Simulation summary

Task: estimate the DFT-HSE06 result for the (100) surface of CsSrCl3 (space group P4/mbm) (3.9 Å film).
Answer: VBM depth below vacuum 7.3 eV

Q: What does DFT (LDA) give for Se-site I in tetragonal MgIn$_{2}$Se$_{4}$ (magnesium indium selenide) (space group I-4) (1 in every 20 substituted)?
A: The substitution energy is 0.6 eV.

Task: estimate the DFT-r2SCAN result for a neutral Se vacancy (6-fold site) in Sr3La3ScSe8 (space group R-3m) (30-atom cell, from the pure elements).
Answer: energy of formation 5.2 eV

In experiments on W0.5Mo0.5SSe (alloy, P63/mmc), the optical gap is 1.74 eV (nanostructure, UV-Vis absorbance).
Task: estimate the HISS+SOC result for an atomically thin sheet of monoclinic ordered W$_{0.5}$Mo$_{0.5}$SSe (space group P2/m) (layer count 1).
Answer: computed band gap 2.0 eV

Q: What does HSEsol give for a neutral Nb antisite on the Ti site in hexagonal Ge$_{3}$Nb$_{2}$Ti$_{3}$ (space group P6$_{3}$/mcm) (32 atoms per supercell)?
A: The DOS near E$_{F}$ (about ±0.4 eV) is 0.527 states/eV per atom.

Task: estimate the DFT-HSE06 result for tetragonal MoSnW (space group I4/mmm).
Answer: DOS near E$_{F}$ (about ±0.4 eV) 0.272 states/eV per atom

Task: estimate the DFT-HSE06 result for a (100) surface slab of HfNb$_{2}$Si$_{2}$ (thickness ≈ 10 Å, indices referred to the ordered cell, Ta substituted for the outermost Nb).
Answer: computed band gap 0.0 eV

Task: estimate the DFT-PBEsol result for a neutral In antisite on the Cr site in tetragonal CrInPd$_{6}$ (space group P4/mmm) (32 atoms per supercell).
Answer: DOS near E$_{F}$ (about ±0.4 eV) 0.890 states/eV per atom, spin polarization near E$_{F}$ 9.98 %, total magnetic moment per cell 2.857 Bohr magnetons and largest atomic spin magnetic moment 2.794 Bohr magnetons

Q: What does LAK give for vanadium-site Zn in orthorhombic MgO$_{3}$V (space group Cmcm) (dopant: Zn, 25%)?
A: The total magnetic moment per cell is 1 Bohr magnetons and the largest atomic spin magnetic moment is 0.973 Bohr magnetons.

Q: What does DFT-HSE06 give for rhombohedral C$_{2}$TaTi (space group R-3m)?
A: The DOS near E$_{F}$ (about ±0.4 eV) is 0.212 states/eV per atom.

Q: What does DFT-HSE06 give for a (11-20) slab of rhombohedral AgBr$_{3}$ (space group R-3m) (film thickness 4.2 Å)?
A: The E$_{surf}$ is 0.0 J/m2.

Q: What does LDA+U give for monoclinic AgCdCuS$_{2}$SiTe$_{2}$ (space group C2)?
A: The computed band gap is 0.2 eV.

Q: What does r²SCAN+SOC give for a (11-20) slab of hexagonal CaGe$_{2}$LaPd$_{4}$ (space group P-6m2) (film thickness 10.9 Å)?
A: The workfunction is 3.7 eV.

Q: What does DFT (LDA) give for Hg2Mg4SSe5 (space group Cm)?
A: The computed band gap is 1.1 eV.

Q: What does DFT-r2SCAN give for Al-site Cd (4-fold site) in monoclinic AlInMgO$_{4}$ (space group Cm) (1 in every 4 substituted)?
A: The substitution energy is 5.8 eV.

Task: estimate the SCAN+rVV10 result for a (001) surface slab of PaCl$_{4}$ (protactinium(IV) chloride) (t ≈ 8 Å, outermost Cl atoms replaced with I).
Answer: largest atomic spin magnetic moment 1.202 Bohr magnetons

Task: estimate the TASK result for a sheet of P (space group P-3m1) (2 layers).
Answer: VBM depth below vacuum 5.7 eV

Task: estimate the rMS-RPBEl result for a (100) slab of tetragonal ordered In$_{0.2}$Al$_{0.8}$P (space group I-4) (film thickness 4.4 Å) (remark: doubtful: it includes the strain energy of another functional's geometry).
Answer: E$_{surf}$ 1.1 J/m2

Task: estimate the DFT-PBEsol result for the (101) surface of ThCr2Si2-type LaCo2P2 (space group I4/mmm) (10.6 Å film).
Answer: avg. NN distance r$_{NN}$ 2.321 Å, extent of the slab's atomic coordinates along the surface normal 9.492 Å and shortest interatomic distance 2.114 Å

Task: estimate the DFT (LDA) result for Zn-site Bi in ilmenite-type zinc metasilicate (space group R-3) (1 in every 8 substituted) (remark: doubtful: it includes the strain energy of another functional's geometry).
Answer: substitution energy 5.2 eV

Task: estimate the MACE-MPA-0 (machine-learned potential) result for monoclinic CaLa$_{2}$O$_{6}$Zr (space group P2$_{1}$/c) (remark: without LO-TO splitting).
Answer: ω$_{max}$(Γ) 622 cm^-1

Q: What does DFT-r2SCAN give for CoGa2S4 (space group I-4)?
A: The largest atomic spin magnetic moment is 2.403 Bohr magnetons.

Q: What does DFT-HSE06 give for a (100) slab of tetragonal SbScTe (space group I4/mmm) (film thickness 4.1 Å)?
A: The CBM depth below vacuum is 4.0 eV.

Q: What does DFT-PBEsol give for a (11-20) slab of rhombohedral BaGa$_{4}$Ir$_{2}$Pd (space group R-3m) (film thickness 10.6 Å) (remark: doubtful)?
A: The DOS near E$_{F}$ (about ±0.2 eV) is 0.507 states/eV per atom.

Task: estimate the DFT-PBEsol result for a (100) slab of triclinic Ag$_{3}$Al$_{4}$Zn$_{4}$ (space group P-1) (film thickness 14.1 Å).
Answer: DOS near E$_{F}$ (about ±0.2 eV) 0.299 states/eV per atom

Q: What does DFT-HSE06 give for a neutral O interstitial in Cr2Ti3NbN6 (space group P3m1) (48-atom cell, from the pure elements) (remark: doubtful: it includes the strain energy of another functional's geometry)?
A: The energy of formation is 2.5 eV.

Task: estimate the DFT-r2SCAN result for a neutral Mg vacancy in MgHgS2 (space group Pmc21) (32-atom cell).
Answer: total magnetic moment per cell 1.947 Bohr magnetons and largest atomic spin magnetic moment 0.204 Bohr magnetons

Task: estimate the DFT-PBEsol result for the neutral Cs vacancy in monoclinic CsFe$_{2}$S$_{3}$ (space group C2/m) (24 atoms per supercell).
Answer: mean radial displacement of the defect's first coordination shell (positive outward) 0.011 Å and maximum change in position of a host atom 0.063 Å

Task: estimate the DFT-r2SCAN result for a (100) slab of monoclinic Bi$_{2}$F$_{8}$Fe (space group C2/m) (film thickness 9.3 Å).
Answer: CBM depth below vacuum 2.7 eV

Q: What does DFT-PBEsol give for orthorhombic B$_{3}$Co$_{6}$Ge$_{2}$Hf$_{3}$Si (space group Fmm2) (remark: doubtful: it relaxed to a cell whose proportions differ from the given one's by over 8%)?
A: The computed band gap is 0.0 eV.

Task: estimate the r²SCAN+D3(BJ) result for the (10-10) surface of InBiO2 (space group P63/mmc) (8.7 Å film) (remark: doubtful).
Answer: DOS near E$_{F}$ (about ±0.2 eV) 0.158 states/eV per atom

Q: What does DFT-r2SCAN give for a (100) slab of tetragonal Co$_{5}$FeNi$_{2}$ (space group I4/mmm) (film thickness 6.9 Å)?
A: The net magnetic moment μ is 1.8 μB/atom.